In experiments on WMoS4 (alloy, P63/mmc), the band gap is 1.4 eV (photoluminescence at ambient conditions).
Q: What does HSE06 hybrid DFT give for WMoS4 (space group P-6m2)?
A: The calculated band-gap energy is 1.4 eV.

Q: What does HSE03 give for monoclinic Ge1 Sb2 Se1 Sn1 Te4 (space group Cm)?
A: The calculated band-gap energy is 0.0 eV.

Q: What does GGA-PBE give for rhombohedral ordered YAl2.5In0.5N4 (space group R-3m)?
A: The calculated band-gap energy is 0.8 eV.

As measured, bulk Sb2 Se1 Te2 (alloy, R-3m) has a band gap of 0.38 eV (4.2 K, infrared transmission).
Q: What does PBE+D3(BJ) give for an atomically thin sheet of monoclinic Sb2 Se1 Te2 (space group Pm) (2 layers)?
A: The calculated band-gap energy is 0.4 eV.

As measured, As2 La1 Pd2 (I4/mmm) has a band gap of 0 eV (ThCr2Si2 type, collapsed tetragonal, a metal, no gap).
Task: estimate the r²SCAN+SOC result for tetragonal As2 La1 Pd2 (space group I4/mmm).
Answer: calculated band-gap energy 0.0 eV

Task: estimate the HSE06 hybrid DFT result for monoclinic ordered LaSc4Al0.5In0.5N6 (space group C2/m).
Answer: calculated band-gap energy 1.6 eV

Measurements on InSe (gamma, layered, R3m) find an optical gap of 1.69 eV (few layers, 3 layers, 300 K, photoluminescence).
Q: What does MS2 give for an atomically thin sheet of rhombohedral indium(II) selenide (2 layers)?
A: The calculated band-gap energy is 1.4 eV.

In experiments on La2Hf2O7 (Fd-3m), the band gap is 5.6 eV (film, photoconductivity).
Task: estimate the revPBE result for pyrochlore lanthanum hafnium oxide (space group Fd-3m).
Answer: calculated band-gap energy 4.3 eV

Task: estimate the GGA-PBEsol result for the (111) surface of NiTi2 (space group Fm-3m) (16.7 Å film).
Answer: calculated band-gap energy 0.0 eV

Q: What does HSE06 hybrid DFT give for the (11-20) surface of Mg2AsI (space group R3m) (8.8 Å film)?
A: The calculated band-gap energy is 2.0 eV.

Experimentally, bulk Sb2Se1.5Te1.5 (alloy) has an optical gap of 0.09 eV (optical properties).
Q: What does DFT-LDA give for an atomically thin sheet of monoclinic ordered Sb2Se1.5Te1.5 (space group Pm) (1 layer)?
A: The calculated band-gap energy is 0.5 eV.

Task: estimate the HSEsol result for orthorhombic Bi1 O4 S1 Se1 Y3 (space group Amm2).
Answer: calculated band-gap energy 2.9 eV

Task: estimate the HSE06@PBE result for a (11-20)-oriented surface of rhombohedral ordered Mg0.5Zn0.5Te (space group R3m) (4.4 Å film).
Answer: calculated band-gap energy 3.4 eV

Q: What does GGA-PBEsol give for tetragonal Mo2 W1 (space group I4/mmm)?
A: The calculated band-gap energy is 0.0 eV.

Task: estimate the mBJ result for ScIn6GaO12 (space group R3).
Answer: calculated band-gap energy 3.7 eV

Task: estimate the PBE+D3 result for the (010) surface of Cd4S3Se (space group Cm) (10.6 Å film).
Answer: calculated band-gap energy 1.8 eV

As measured, bulk Co1 O2 Pt1 (delafossite 3R, R-3m) has a band gap of 0 eV (metallic, no gap).
Q: What does PBE+U give for a (11-20)-oriented surface of rhombohedral Co1 O2 Pt1 (space group R-3m) (8.4 Å film)?
A: The calculated band-gap energy is 0.0 eV.

Task: estimate the GGA-PBEsol result for Te5Se (space group C2) (remark: doubtful: the gap is so narrow that the bands may be crossed or inverted).
Answer: calculated band-gap energy 0.0 eV

Q: What does r2SCAN meta-GGA give for the (001) surface of Nb2HfO6 (space group P42/mnm) (17.9 Å film) (remark: doubtful: the cells may differ in a second way, such as a distortion that only some of them made, so their differences needn't come from the stated change)?
A: The calculated band-gap energy is 0.7 eV.

Measurements on Mn2V2O7 (C2/m) find a band gap of 1.75 eV (beta, monoclinic thortveitite-like, powder, UV-vis diffuse reflectance).
Task: estimate the HSE06 hybrid DFT result for monoclinic manganese(II) pyrovanadate (space group C2/m) (remark: doubtful: the result may owe much to the strain of another method's geometry).
Answer: calculated band-gap energy 0.6 eV

Q: What does GGA-PBE give for a (11-20)-oriented surface of rhombohedral In2 N1 Sb1 (space group R3m) (5.8 Å film)?
A: The calculated band-gap energy is 0.0 eV.

Experiment gives bulk AlAs (phase not stated) a band gap of 2.24 eV (4 K).
Task: estimate the HSE06@PBE result for the (001) surface of AlAs (space group Pa-3) (10.4 Å film).
Answer: calculated band-gap energy 1.9 eV

Task: estimate the GGA-PBEsol result for a (101)-oriented surface of tetragonal In2 Ni1 (space group I4/mcm) (4.2 Å film).
Answer: calculated band-gap energy 0.0 eV

Experimentally, AlN (P63mc) has a band gap of 6.0 eV (wurtzite, 300 K).
Q: What does DFT-LDA give for aluminium nitride?
A: The calculated band-gap energy is 4.1 eV.

Experiment gives bulk MoAs2 (C2/m) a band gap of 0 eV (a metal, no gap).
Q: What does GGA-PBEsol give for a (100)-oriented surface of monoclinic molybdenum diarsenide (space group C2/m) (3.9 Å film)?
A: The calculated band-gap energy is 0.0 eV.

In experiments on bulk InAs0.4Sb0.6 (alloy, F-43m), the optical gap is 0.1 eV (298 K, approximate composition of gap minimum; may be raised by Moss-Burstein shift, optical absorption).
Task: estimate the DFT-LDA result for a (100)-oriented surface of tetragonal ordered InAs0.4Sb0.6 (space group I-4m2) (9.2 Å film).
Answer: calculated band-gap energy 0.5 eV

Task: estimate the GFN1-xTB (tight binding) result for cubic ordered Si0.125Ge0.875 (space group P-43m).
Answer: calculated band-gap energy 0.2 eV

Task: estimate the PBE0@PBE result for a film, in (11-20) orientation, of ordered In0.5Ga0.5N (about 8 Å thick (on the ordered crystal's own axes), with Sb for the outermost In).
Answer: calculated band-gap energy 3.0 eV

Q: What does HSE06@PBE give for a (010)-oriented surface of orthorhombic Al2 As3 Ga1 (space group Imm2) (18.3 Å film)?
A: The calculated band-gap energy is 1.6 eV.

Measurements on GaS (3-layer polytype, R-3m) find a band gap of 2.55 eV (film, room-temperature photoluminescence).
Q: What does r²SCAN+D3(BJ) give for an atomically thin sheet of rhombohedral gallium monosulfide (space group R-3m) (3 layers)?
A: The calculated band-gap energy is 2.3 eV.

When WSi2 (hexagonal, P6222) is measured, the band gap is 0.4 eV (film, from temperature dependence of resistivity, resistivity versus temperature).
Task: estimate the GGA-PBE result for a (101)-oriented surface of tetragonal tungsten silicide (space group I4/mmm) (9.0 Å film).
Answer: calculated band-gap energy 0.0 eV

When bulk GeO2 (rutile, P42/mnm) is measured, the band gap is 4.68 eV (10 K, optical absorption).
Task: estimate the GGA-PBEsol result for a (110)-oriented surface of tetragonal germanium oxide (15.6 Å film).
Answer: calculated band-gap energy 1.4 eV